HSE06+D3 predicts that CsCl-type CsI has a calculated minimum direct energy gap of 5.14 eV. When it is measured, the band gap is 6.2 eV.
revPBE predicts that Li2GeO3 (Cmc2_1) (remark: the highest of several in any direction) has a longitudinal-optical (LO) phonon frequency at the Brillouin zone center of 839 cm⁻¹.
HSE06+D3 predicts that RbYTe2O6 (Pnma) has a ΔEf of -1.97 eV per atom.
LDA gives Pb2NbO8Se2Cl (P2_1) a calculated band gap of 2.33 eV. Experiment gives Pb2NbO8Se2Cl (monoclinic) a band gap of 3.67 eV.
r²SCAN gives Bi4O9B2 (P2_1/c) a ΔEf of -1.76 eV per atom.
revPBE+D3 predicts that pyrochlore La2Hf2O7 (Fd-3m) has a ΔEf of -3.51 eV per atom.
revTPSS predicts that NaBrO3 (P2_13) has a lattice parameter a of 6.779 Å. As measured, it has a = 6.72 Å (G0_1 (NaClO3 type), diffraction).
rev-vdW-DF2 gives titanite-type CaSi2O5 (C2/c) a compression modulus of 168 GPa. In the lab, it shows a bulk modulus of 178.2 GPa (titanite structure, A2/a, isothermal, high-pressure phase, K' fixed at 4, high-pressure X-ray diffraction).